Calculated properties

According to r2SCAN+rVV10, Cu substituting for Zn (site 1 of 2) in Cd3ZnS4 (P3m1) (1 in 6) (remark: doubtful: it includes the strain energy of another functional's geometry) has an energy of substitution of 1.97 eV.
According to PBEsol, Sr4YTe5 (I4/m) has a density of electronic states g(E) within roughly 0.4 eV on either side of the Fermi level of 0.311 states/eV per atom.
At the r2SCAN level, a neutral Ta interstitial in TaNbSi3C5 (P3m1) (40-atom cell, from the pure elements) shows a defect formation energy of 4.50 eV.
At the LDA level, substitutional hydrogen on the oxygen site (HO) in cristobalite-type GeO2 (No. 92) (on 1 of 16 sublattice sites) shows a M_tot per cell of 1 μB and a maximum local spin moment of 0.427 μB.
At the r2SCAN level, ZrTe (P-6m2) shows a density of electronic states g(E) within roughly 0.4 eV on either side of the Fermi level of 0.234 states/eV per atom.
At the HSEsol level, Ti2TaNbC2 (No. 156) shows a density of electronic states g(E) within roughly 0.4 eV on either side of the Fermi level of 0.512 states/eV per atom.
According to PBEsol, a (100) slab of Rb2MgCl2Br2 (No. 139) (d_slab = 12.5 Å) has a valence band maximum below the vacuum level of 5.77 eV.
At the optB86b-vdW level, HfSnSe4 (P-1) shows a density of electronic states g(E) within roughly 0.4 eV on either side of the Fermi level of 0.307 states/eV per atom.
According to PBEsol+D3(BJ), substitutional silicon on the arsenic site (SiAs) (next to 3 Se) in As2SSe2 (No. 2) (on 1 of 12 sublattice sites) (remark: doubtful: it includes the strain energy of another functional's geometry) has an energy of substitution of -0.25 eV.
According to HSE06, InAl2As3 (No. 36) has a calculated width of the largest electronic gap close to E_F of 2.015 eV and a calculated HOMO-LUMO energy gap ΔE_HL of 2.015 eV.
At the EAM (force field) level, Co4Al (No. 12) shows a mean atomic volume of 12.0 Å^3/atom.
According to HSEsol, a nanosheet of WMoS4 (No. 35) (3 monolayers) has a calculated energy gap of 1.64 eV. In experiments on WMoS4 (alloy, P63/mmc), the optical gap is 1.87 eV (1 layer, reflectance contrast at room temperature).
At the GAM level, Sn substituting for Ga in ScZn2Ga (P4/mmm) (1 in 8) shows a density of electronic states g(E) within roughly 0.4 eV on either side of the Fermi level of 0.534 states/eV per atom.
According to PET-OMAD-S (machine-learned potential), Ta3TiV6W2 (R3m) has an isotropic aggregate V_S of 2.153 km s⁻¹ and an elastic-constant Debye temperature T_D of 292.1 K.
At the HSE06 level, neutral arsenic on the copper site (AsCu) (12-fold site) in CaCu6As2 (No. 123) (36-atom host supercell) shows a density of electronic states g(E) within roughly 0.4 eV on either side of the Fermi level of 0.212 states/eV per atom.
According to HSE06, a (100) slab of Ta8Nb5 (No. 2) (d_slab = 15.7 Å) (remark: doubtful: it includes the strain energy of another functional's geometry) has a surface energy of 2.63 J m⁻².
At the r2SCAN+rVV10 level, Ti6O (No. 12) shows a density of electronic states g(E) within roughly 0.4 eV on either side of the Fermi level of 0.791 states/eV per atom.
According to PBEsol, a (010) slab of BeHgZnTe3 (No. 44) (d_slab = 6.4 Å) has a surface energy of 0.33 J m⁻².
At the HSE06 level, the (010) surface of MgZnSe2 (Pmc21) (7.1 Å film) shows a surface energy of 0.43 J m⁻².
At the r2SCAN level, a neutral Ni vacancy (13-fold site) in Ni7Cu2 (P-62m) (27-atom cell, Cu-rich) shows a defect formation energy of 1.60 eV.
At the HSE06 level, a (100) slab of YZnGa3 (No. 107) (d_slab = 6.2 Å) (remark: doubtful) shows a density of electronic states g(E) within roughly 0.2 eV on either side of the Fermi level of 0.475 states/eV per atom.
According to PBEsol, substitutional arsenic on the palladium site (AsPd) in Pd3In7 (No. 229) (on 1 of 12 sublattice sites) has an energy of substitution of 2.08 eV.
At the TM level, substitutional iron on the aluminum site (FeAl) in chalcopyrite CuAlS2 (on 1 of 8 sublattice sites) (remark: doubtful: it includes the strain energy of another functional's geometry) shows an energy of substitution of 2.21 eV.
At the PBEsol level, a (0001) slab of MnNi3 (No. 194) (d_slab = 4.0 Å) shows a maximum local spin moment of 3.554 μB.
According to r2SCAN, rosiaite-type PbSb2O6 has a modulus of rigidity (Hill average) of 48.51 GPa, a modulus of elasticity (Hill average) of 126.5 GPa, an elastic stiffness coefficient c11 of 242.1 GPa, an elastic stiffness coefficient c12 of 118.6 GPa, an elastic stiffness coefficient c13 of 62.18 GPa and an elastic stiffness coefficient c33 of 108.0 GPa.
At the mBEEF level, a thin (110)-oriented layer of Sr2Ir (approximately 8 Å thick, with Co on the outermost Ir sites) shows a magnetic moment per atom of 0.40 μB/atom.
According to B3LYP, In5Ga3P3As5 (Pmm2) has a calculated width of the largest electronic gap close to E_F of 1.022 eV and a calculated HOMO-LUMO energy gap ΔE_HL of 1.022 eV.
At the HSE06 level, a neutral phosphorus interstitial (P_i) in Ga4Al4N7P (No. 8) (32-atom host supercell) shows a calculated width of the largest electronic gap close to E_F of 0.532 eV and a calculated HOMO-LUMO energy gap ΔE_HL of 0.000 eV.
According to r2SCAN, BaMgH4 (No. 63) has a calculated energy gap of 2.82 eV.
At the HSE06 level, the (010) surface of Cd3S2Te (Fdd2) (12.8 Å film) shows a valence band maximum below the vacuum level of 6.21 eV.
According to r2SCAN+D3(BJ), a sheet of ReSeTe (P-1) (1 layer) has a calculated energy gap of 1.21 eV.
At the r2SCAN+rVV10 level, Sc2CoGa (No. 225) (remark: not the ground state; doubtful: the average over energy may be far from the value at the Fermi level itself, and can even change the other way) shows a density of electronic states g(E) within roughly 0.4 eV on either side of the Fermi level of 0.461 states/eV per atom.